DFT results

Formula; Symmetry; System; Theory; Result; experimental value
cubic In₂NaSr; Fm-3m; -; r2SCAN; "cell parameter a 7.809 Å; theoretical density 4.745 g/cm³; mean nearest-neighbor separation 3.381 Å; average distance between In and its 8 nearest neighbours 3.381 Å"; -
orthorhombic Fe₄AlZr; Pmma; 2 + 2 superlattice; PBEsol; computed energy gap 0.00 eV; -
bismuth(III) telluride (Bi₂Te₃); -; ultrathin sheet; HSEsol; valence band maximum below the vacuum level 5.82 eV; -
Mg2Cu2SnSb; P-4m2; 1 + 1 superlattice; PET-OMat-S (machine-learned potential); E_form -0.22 eV/atom; -
cubic barium tin oxide; -; -; HSE06@PBE; computed energy gap 2.13 eV; band gap = 3.17 eV (cubic perovskite, single crystal, 5 K, optical absorption)
rhombohedral Ni₂SeS; R3m; 1 + 1 superlattice; r2SCAN; "theoretical density 6.465 g/cm³; mean nearest-neighbor separation 2.282 Å; cell parameter a 9.732 Å; unit cell dimension c 6.437 Å; average distance between S and its 5 nearest neighbours 2.299 Å; average distance between Se and its 5 nearest neighbours 2.396 Å"; -
tetragonal CrW₂NbAs₂; P4mm; -; PET-OMat-S (machine-learned potential); "elastic constant C44 81.95 GPa; highest zone-center phonon frequency of the computed cell 268.5 cm⁻¹"; -
Ga4P2SbAs; Cm; 1 + 1 superlattice; GFN1-xTB (tight binding); K0 62 GPa; -
Zr2CN; P4/nmm; -; PBE; computed energy gap 0.00 eV; -
monoclinic Ni₂RuPdGe₂Si₂; Pm; 2 + 2 superlattice; PBE; density of states within about 0.4 eV of the Fermi energy 0.298 states/eV per atom; -
In2PSb; P-4m2; -; PET-MAD-S 1.6 (machine-learned potential); K0 52 GPa; -
orthorhombic SiGe; Pmma; 4 + 4 superlattice; PBE; average distance between Ge and its 4 nearest neighbours 2.453 Å; -